1. Fe2MnNi3 (C2/m, #12): DFT (r2SCAN) net magnetic moment 1.93 μB per atom
2. Al6OS2Se6 (Imm2, #44): DFT (r2SCAN) (remark: doubtful) mean electron effective mass 0.27 electron masses
3. ordered Cd0.8Hg0.2Te (I-4m2, #119), (100)-oriented surface, 4.6 Å thick: rev-vdW-DF2 calculated band gap 1.86 eV [expt.: bulk Cd0.8Hg0.2Te (alloy, F-43m): band gap 1.05 eV (300 K, optical transmission)]
4. PSU (P4/nmm, #129), (100)-oriented surface, 5.6 Å thick: PBEsol+D4 work function 3.61 eV
5. LaYNi2Ge4 (Amm2): DFT (r2SCAN) formation energy -0.78 eV per atom
6. MoOCl4 (I4): DFT (LDA) formation energy -1.60 eV per atom [expt.: MoOCl4 (phase not stated): formation enthalpy -153 kcal/mol (298 K)]
7. Au2N4SeTe (P1, #1): rev-vdW-DF2 (remark: doubtful) mean electron effective mass 0.80 electron masses
8. GeI2 (germanium diiodide) (R-3m, #166), two-dimensional structure, 1-layer: HISS calculated band gap 3.08 eV [expt.: bulk GeI2 (P-3m1): band gap 2.59 eV (optical measurement)]